Task: estimate the PBEsol result for tetragonal CsPbBr3 (under biaxial strain of +2.4% in the (001) plane, other dimensions fixed).
Answer: orientationally averaged effective hole mass (harmonic average) 0.200 m0, strain energy E_s 5.398 meV/atom and average in-plane stress (σ_xx + σ_yy)/2 (tensile > 0) 0.910 GPa
In the lab, unstrained CsPbBr3 (Pnma) shows a hole mass of 0.24 m_e (single crystal, angle-resolved photoelectron spectroscopy).

Task: estimate the PET-OMat-S (machine-learned potential) result for Pd5Ag (C2/m).
Answer: ΔE_f -0.02 eV per atom

Q: What does r2SCAN give for Ta9Ir (C2/m) (uniaxial [010] strain of -2%)?
A: The volume is 17.5 Å3/atom.

Q: What does PET-OMAD-S (machine-learned potential) give for NaLiV2S4 (P-3m1) (on the lattice of NaLiTa2S4)?
A: The elastic tensor component C44 is 30.22 GPa, the polycrystalline Poisson's ratio ν (Hill average) is 0.196, the v_L (polycrystal) is 5.844 km/s, the shear sound speed (polycrystalline) is 3.592 km/s and the θ_D^el is 465.2 K.

Task: estimate the PBEsol result for VMoRh10 (Imm2).
Answer: N(E) within ~0.4 eV of E_F 1.078 states/eV per atom

Task: estimate the HSE06 result for WMoRuCo5 (C2) (uniaxial [010] strain of -0.8%).
Answer: N(E) within ~0.4 eV of E_F 0.464 states/eV per atom, strain energy E_s 1.049 meV/atom and applied uniaxial stress (σ > 0 for tension) -3.602 GPa

Task: estimate the r2SCAN+D3(BJ) result for Sb2O3 (P21/m) (external pressure of 2 GPa).
Answer: volume 16.2 Å3/atom
In experiments on Sb2O3 (Fd-3m) at ambient pressure, the volume is 17.10 Å³/atom (diffraction).

Task: estimate the HSE06 result for Li2AgAsI6 (R-3).
Answer: lattice constant a 7.290 Å, cell length c 20.95 Å, D_calc 4.951 g/cm³, mean NN distance 2.905 Å, shortest I–X distance (X in the first shell) 2.866 Å and longest I–X distance (X = first-shell neighbor) 3.062 Å

Task: estimate the r2SCAN result for MgZrF6 (P4/mmm) (+0.8% biaxial strain in the (001) plane).
Answer: computed E_g 0.27 eV

Task: estimate the PBEsol result for K2CdGeSe4 (I-4).
Answer: computed E_g 1.52 eV

Q: What does HSE06 give for ordered CoPTe0.625Se0.375 (P1) (under biaxial strain of -3% in the (001) plane, other dimensions fixed)?
A: The electron band mass is 1.08 m0.

Q: What does LDA give for Pb2Cr3As2O2 (I-4m2) (-2% biaxial strain in the (001) plane)?
A: The computed E_g is 0.00 eV.

Task: estimate the PBEsol result for Co5AgAl6 (Cmmm).
Answer: volume 12.0 Å3/atom

Q: What does r2SCAN give for Ti3NbC2N2 (R-3m) (external pressure of 6 GPa)?
A: The lattice constant a is 3.040 Å, the cell length c is 29.80 Å, the D_calc is 6.027 g/cm³, the mean NN distance is 2.131 Å, the shortest Ti–X distance (X in the first shell) is 2.121 Å and the longest Ti–X distance (X = first-shell neighbor) is 2.159 Å.

Q: What does LDA give for NiCo6Ag (P4/mmm)?
A: The ΔE_f is 0.20 eV per atom.

Q: What does PBEsol+SOC give for PaAsSe (P4/nmm) (remark: doubtful)?
A: The computed E_g is 0.00 eV.

Q: What does revTPSS give for Au2Ga2C3 (R3m) (on the lattice of Au2Al2C3)?
A: The N(E) within ~0.2 eV of E_F is 0.372 states/eV per atom.

Q: What does r2SCAN+rVV10 give for Na2CdPbO4 (P2/m)?
A: The computed smallest valence-to-conduction band gap at the same k-point is 0.984 eV.

Q: What does HSE06 give for Ti6CuP2 (P-62m) (remark: without LO-TO splitting)?
A: The highest optical phonon frequency at Γ is 383 cm⁻¹.

Task: estimate the r2SCAN+D3(BJ) result for TaO2 (I41/a).
Answer: volume 11.6 Å3/atom
Measurements on TaO2 (I41/a) find a volume of 11.31 Å³/atom (diffraction).

Q: What does r2SCAN+D3(BJ) give for W2N3 (P63/mmc) (at 6 GPa)?
A: The N(E) within ~0.2 eV of E_F is 0.345 states/eV per atom.

Task: estimate the mBEEF result for YSi2 (P6/mmm) (uniaxial [0001] strain of +2%).
Answer: volume 19.0 Å3/atom
As measured, unstrained YSi2 (P6/mmm) has a volume of 17.53 Å³/atom (diffraction).

Q: What does TASK give for Ni3Co3Ga2 (Pmmm) (biaxial ε_∥ = +1.2%, (001) plane)?
A: The N(E) within ~0.2 eV of E_F is 0.853 states/eV per atom, the spin polarization around the Fermi energy is -65.24 % and the maximum site-projected spin moment is 1.800 Bohr magnetons.

Q: What does LDA give for L12 VPd3?
A: The N(E) within ~0.2 eV of E_F is 1.193 states/eV per atom, the spin polarization around the Fermi energy is 90.00 % and the maximum site-projected spin moment is 1.220 Bohr magnetons.